Computed values

Eliashberg theory (on r2SCAN's linear response, with PBEsol's spin-orbit correction) gives Si2Te3 (P-31m, #162) a twice the first moment of the Eliashberg function α²F(ω) of 173 meV² and a r2SCAN logarithmically averaged phonon energy ħω_log, with the spin-orbit coupling correction if any of 10.2 meV.
r2SCAN, quasi-harmonic to first order gives Cu2NiSnO4 (P2/m) a r²SCAN orientation-averaged coefficient of linear thermal expansion at 300 K of 5.7 ×10⁻⁶ K⁻¹, an average linear thermal expansion coefficient from 300 to 1000 K calculated with r2SCAN of 7.1 ×10⁻⁶ K⁻¹, a Grüneisen γ (300 K, r²SCAN) of 0.86 and a r2SCAN thermal pressure coefficient at 300 K of 2.31 MPa/K.
r2SCAN+rVV10 predicts that Cu2HgSiSe3S (Cm, #8) has a theoretical band gap of 0.38 eV.
r2SCAN+rVV10 gives a (11-1) slab of calcium gallium telluride CaGa6Te10 (C2, #5) (another cut) a specific surface energy of 0.41 J/m².
Meep, on r2SCAN with the gap of HSE06 gives the titanium tin oxide Ti3Sn7O20 (Cmmm, #65) a wire-grid extinction ratio (ER) at λ = 248 nm of 5.1 dB and a WGP transmission T (λ = 248 nm) of 84 %.
r2SCAN+U predicts that the barium vanadium oxide BaV3O8 (P21/m, #11) has a phonon mean free path at 50% cumulative lattice thermal conductivity at 300 K (BTE, r2SCAN+U) of 1.2 nm and a four-phonon scattering fraction for heat-carrying modes at 300 K from the Boltzmann transport equation with r2SCAN+U of 25.9 %.
Boltzmann equation in r2SCAN+rVV10 gives InSb3Te6 (P21/m, #11) an off-diagonal fraction κOD/κL at 300 K (BTE, r2SCAN) of 32.16 %, a max-to-min anisotropy ratio of the phonon thermal conductivity at 300 K from r²SCAN BTE calculations of 4.37, a lowest directional κL at 300 K (r2SCAN, phonon BTE) of 0.23 W/m·K, an average phonon linewidth-to-frequency ratio at 300 K from the Boltzmann transport equation with r2SCAN of 5.41 % and a BTE-calculated mean phonon thermal conductivity κph at 300 K using the r²SCAN functional of 0.56 W/m·K.
In the lab, GeSe (Pnma) shows a volume of 22.57 Å³/atom (diffraction). r2SCAN+rVV10 predicts that rhombohedral GeSe has an average volume per atom of 22.9 Å3/atom.